Simulation summary

cristobalite-type PNO (I212121, #24), +0.8% strain applied along the [100] axis by hybrid DFT (HSE06) -> computed minimum direct band gap 7.255 eV
Rb2Te5 (C2/m), on the lattice of Cs2Te5 by HSEsol -> computed minimum direct band gap 1.299 eV
PbZn3S3Te (P3m1, #156) by r2SCAN0 -> computed minimum direct band gap 2.386 eV
Cs2KRbS2 (P-4m2, #115) by DFT (PBEsol) -> computed minimum direct band gap 2.001 eV
MoSeTe (R3m, #160), under biaxial strain of +1.5% in the (0001) plane by TM -> computed minimum direct band gap 1.175 eV
ordered HfS0.5Se1.5 (P-1, #2) by hybrid DFT (HSE06) -> computed minimum direct band gap 1.190 eV [experiment: HfS0.5Se1.5 (alloy, P-3m1): band gap 1.35 eV (300 K, optical absorption edge)]
In2Al3As4Sb (R3m, #160) by TASK -> computed minimum direct band gap 1.376 eV
In2AlGaP2Sb2 (Pm, #6) by B3LYP -> computed minimum direct band gap 0.835 eV
SrBi2HfO6 (R3), at 4 GPa by r2SCANh -> computed minimum direct band gap 4.168 eV
F (R-3m, #166) by HSE06+D3 -> computed minimum direct band gap 6.100 eV
Mg2ZnO3 (P-6m2, #187), under biaxial strain of -1% in the (0001) plane by DFT (PBEsol) -> computed minimum direct band gap 2.345 eV
Cu4ZrS4 (I-42m, #121) by HSE12s -> computed minimum direct band gap 3.261 eV
SrPbF6 (R-3, #148) by DD-r2SCANH+SOC -> computed minimum direct band gap 10.06 eV
Ti2Ge5C7 (R3m, #160) by hybrid DFT (HSE06) -> computed minimum direct band gap 2.309 eV
Cs3KAuI2Cl (Pm, #6), lattice fixed to that of Cs3RbAuI2Cl by DD-r2SCANH -> computed minimum direct band gap 5.456 eV
C5H3ClN2O2 (P1) by DSH -> computed minimum direct band gap 5.514 eV